When a 2D sheet of HfZrSn2Te8 is calculated with DFT (LDA), the work function φ is 5.36 eV.

When the (010) surface plane of RuTiO4 [Cmmm, orthorhombic] (film thickness 10.0 Å) is calculated with DFT-PBE, the average nearest-neighbor distance is 1.922 Å, the extent of the slab's atomic coordinates along the surface normal is 9.204 Å and the closest atom–atom distance is 1.822 Å.

When the (110) surface plane of chalcopyrite CuAlS2 (film thickness 7.4 Å) is calculated with DFT-PBEsol, the VBM depth below vacuum is 5.58 eV.

We ran HSE06@PBE on a 2D sheet of InGaSe2 [Cm, monoclinic] (2-layer-thick film) (remark: doubtful) and found that its CBM depth below vacuum is 4.15 eV.

We ran DFT (LDA) on Sb substituting for S (next to 3 Hf) in NbHf2S2Te4 [P3m1] (1 in 8) and found that its DOS near EF (about ±0.4 eV) is 0.469 states/eV per atom.

We ran DFT (LDA) on Bi2InSbS2Te4 [Pm, monoclinic] (remark: doubtful: the gap is so narrow that the bands may be inverted) and found that its conduction-band effective mass is 0.12 m_0.

When B3P2N [Cmc21] is calculated with GFN1-xTB (tight binding), the hole effective mass (harmonic mean over directions) is 0.565 m_0, the G_VRH is 182.0 GPa, the aggregate Young's modulus Y (VRH) is 425.3 GPa, the highest Γ-point phonon frequency of the simulation cell is 901.5 cm⁻¹, the alloy formation enthalpy from the P63mc parent compounds BN and BP is 215.2 meV atom⁻¹ and the Poisson's ratio νH in the Hill approximation is 0.169.

When the (110) surface plane of B3 ZnO (film thickness 8.0 Å) is calculated with DFT (r2SCAN), the average nearest-neighbor distance is 1.921 Å, the extent of the slab's atomic coordinates along the surface normal is 6.452 Å and the closest atom–atom distance is 1.857 Å.

When Hg2TeSe [P-4m2, tetragonal] is calculated with hybrid DFT (HSE06), the theoretical E_gap is 0.00 eV.

We ran SevenNet-l3i5 (machine-learned potential) on the (010) surface of IrAl3 [C2/m] (7.3 Å film) and found that its E_surf is 1.45 J m-2.

When the (110) surface plane of tetragonal NiZn (film thickness 11.3 Å) is calculated with DFT-PBE (remark: doubtful: it includes the strain energy of another functional's geometry), the E_surf is 1.56 J m-2.

We ran DFT-PBE on B substituting for Si in TiSiO4 [Cmmm] (1 in 4) (remark: doubtful: it includes the strain energy of another functional's geometry) and found that its energy of substitution is 3.66 eV.

When a (111) film of Pd (about 9 Å thick, with Ag for the outermost Pd) is calculated with DFT-PBEsol, the average nearest-neighbor distance is 2.738 Å, the z_max − z_min of the atomic positions is 6.920 Å and the dNN between a substituted site and the rest of the film is 2.803 Å.

We ran DFT-PBE on the (110) surface plane of NbN [I4_1md, tetragonal] (film thickness 5.1 Å) and found that its average nearest-neighbor distance is 2.122 Å, its extent of the slab's atomic coordinates along the surface normal is 4.031 Å and its closest atom–atom distance is 2.095 Å.

When the neutral point defect Al_In in InAlN2 [I-42d, tetragonal] (32-atom cell, chemical potentials of the pure elements) is calculated with SevenNet-l3i5+D3(BJ) (machine-learned potential), the E_f is -2.45 eV.

We ran DFT (r2SCAN) on the (101) surface of RuNiSi4 [P4/mmm] (12.8 Å film) and found that its work function φ is 5.13 eV.

When CsO3Cl [Pmn2_1, orthorhombic] is calculated with DFT-PBE, the unit-cell parameter a is 6.554 Å, the b is 4.709 Å, the lattice parameter c is 6.900 Å, the density is 3.374 g/cm3, the average nearest-neighbor distance is 1.869 Å and the closest atom–atom distance is 1.510 Å. In the lab, CsO3Cl (hexagonal, R3m) shows a density of 3.57 g/cm³ (298 K).

We ran DFT-PBE on the neutral point defect O_i in HfO2 [Pbca, orthorhombic] (24 atoms/cell) and found that its greatest distance moved by any host atom is 0.736 Å.

When Li2CuW2O8 [P-1, triclinic] is calculated with DFT-PBE, the maximum local spin moment is 0.598 μB. Experiment gives Li2CuW2O8 (P-1) an ordered moment of 0.65 μB (for Cu, at 1.5 K, by neutron diffraction, on a polycrystal).

We ran PET-OMat-S+D3(BJ) (machine-learned potential) on a 2D sheet of In2AlGaSe2Te2 [Pm, monoclinic] (2-layer-thick film) and found that its energy of cleavage is 0.32 J m-2.

When the point defect Al_Co in PdCoO2 delafossite (sublattice concentration 1/7) is calculated with DFT-PBE, the energy of substitution is -4.58 eV.

We ran HSE06@PBE on a 2D sheet of MoSTe [P-3m1, trigonal] (1-layer-thick film) (remark: doubtful) and found that its CBM depth below vacuum is 2.96 eV.

When CoCuGaAs [Pmn2_1, orthorhombic] is calculated with PET-OMat-S (machine-learned potential), the G_VRH is 43.40 GPa and the aggregate Young's modulus Y (VRH) is 115.5 GPa.

We ran DFT-PBEsol on the point defect Ge_Ga (site 3 of 4) in InGa2N3 [P3m1, trigonal] (sublattice concentration 1/12) (remark: doubtful) and found that its energy of substitution is 1.33 eV.

We ran DFT (LDA) on Mg substituting for In (site 2 of 2) in In2GaN3 [P3m1] (25% Mg) (remark: doubtful) and found that its total spin moment ms of the cell is 0.011 μB and its maximum local spin moment is 0.008 μB.

When InGa2AlP4 [Pm, monoclinic] is calculated with DFT (LDA), the alloy formation enthalpy from the Amm2 parent compounds Ga3AlP4 and In3AlP4 is 17.44 meV atom⁻¹.

When the point defect Sn_Sb in SbBr3 [R-3, rhombohedral] (sublattice concentration 1/8) is calculated with r2SCAN+D3(BJ), the total spin moment ms of the cell is 0.998 μB and the maximum local spin moment is 0.288 μB.

We ran DFT-PBEsol on the (10-10) surface plane of CoCu [P-3m1, trigonal] (film thickness 4.3 Å) and found that its DOS near EF (about ±0.2 eV) is 0.891 states/eV per atom, its spin polarization near EF is -63.26 % and its maximum local spin moment is 1.721 μB.

We ran r2SCAN+D3(BJ) on the neutral point defect V_Te (next to 2 Hf and 1 Ti) in a sheet of HfTiTe4 (36-atom cell, chemical potentials of the pure elements) (remark: doubtful: it includes the strain energy of another functional's geometry) and found that its E_f is 2.38 eV.

When the (0001) surface plane of layered hexagonal AlN (film thickness 18.8 Å) is calculated with HSE06@PBE, the VBM depth below vacuum is 5.90 eV. Experimentally, AlN (P63mc) has an ionisation energy of 9.5 eV (air-exposed epitaxial film, unchanged after sputter and anneal, synchrotron ARUPS).

We ran MACE-MPA-0 (machine-learned potential) on TiWN2 [P-6m2] and found that its enthalpy of formation is -0.92 eV per atom.

We ran DFT (LDA) on the neutral point defect V_La in La2O2Se [P-3m1, trigonal] (30 atoms/cell) (remark: doubtful) and found that its total spin moment ms of the cell is 0.470 μB and its maximum local spin moment is 0.051 μB.